First-principles data

Measurements on Bi2Ge3Te6 (R3m) find a volume of 28.37 Å³/atom (diffraction). According to r²SCAN+D4, Bi2Ge3Te6 (Cm) has an average volume per atom of 31.7 Å³/atom.
According to r²SCANh, Mg<sub>4</sub>Se<sub>5</sub>Zn (I-4) has an average volume per atom of 25.5 Å³/atom.
Experiment gives Mn2O4Si (Pnma) a volume of 11.61 Å³/atom (diffraction). According to r2SCAN, Mn<sub>2</sub>O<sub>4</sub>Si (Fd-3m) has an average volume per atom of 10.4 Å³/atom.
According to r²SCAN+rVV10, CsSnSb (Imm2) has an average volume per atom of 40.4 Å³/atom.
According to r²SCAN+U, MnNi<sub>4</sub>O<sub>5</sub> (C2/c) has an average volume per atom of 9.5 Å³/atom.
Measurements on CsH (Fm-3m) find a volume of 32.40 Å³/atom (diffraction). According to r2SCAN, CsH (I4/mcm) has an average volume per atom of 44.2 Å³/atom.
According to r2SCAN, Ga<sub>7</sub>Sb<sub>5</sub>Te<sub>3</sub> (R3m) has an average volume per atom of 29.9 Å³/atom.
At the r2SCAN level, WC-type BRu shows an average volume per atom of 10.1 Å³/atom.
According to r²SCAN+U, LiCrVO3 (C2/m) has an average volume per atom of 9.1 Å³/atom.
At the PBE level, Mn4RuPt3 (I4/mmm) shows an average volume per atom of 14.1 Å³/atom.
At the r2SCAN level, Sr2GdTaO6 (I4/m) shows an average volume per atom of 14.4 Å³/atom.
According to r2SCAN, TiVAs (I4/mmm) has an average volume per atom of 14.8 Å³/atom.
According to PBE, Ta2ReB6 (P-6m2) has an average volume per atom of 9.6 Å³/atom.
According to r²SCAN+rVV10, Cs2NaCmCl6 (Fm-3m) has an average volume per atom of 31.1 Å³/atom.
At the r2SCAN level, LuPd<sub>2</sub>Th (Amm2) shows an average volume per atom of 22.7 Å³/atom.
According to r²SCAN+rVV10, NiMn2Se3 (P63/mcm) has an average volume per atom of 18.5 Å³/atom.
According to r2SCAN, S<sub>3</sub>Sc<sub>2</sub> (Fddd) has an average volume per atom of 21.4 Å³/atom.
According to r2SCAN, SmAgB4O8 (P21212) has an average volume per atom of 11.4 Å³/atom.
At the r2SCAN level, CaNb<sub>3</sub>O<sub>6</sub> (Immm) shows an average volume per atom of 12.2 Å³/atom.
At the PBE level, AgCl5 (R3m) shows an average volume per atom of 36.0 Å³/atom.
In experiments on Pt2Te3 (R-3m), the volume is 23.54 Å³/atom (diffraction). According to optB86b-vdW, Pt<sub>2</sub>Te<sub>3</sub> (P2<sub>1</sub>/m) has an average volume per atom of 23.8 Å³/atom.
At the r2SCAN level, NaHS (Imm2) shows an average volume per atom of 17.5 Å³/atom.
At the r2SCAN level, H<sub>2</sub>Ni (I4<sub>1</sub>/amd) shows an average volume per atom of 6.9 Å³/atom.
As measured, BrTe2 (Pnma) has a volume of 31.98 Å³/atom (diffraction). At the r²SCAN+rVV10 level, BrTe<sub>2</sub> (Imm2) shows an average volume per atom of 33.6 Å³/atom.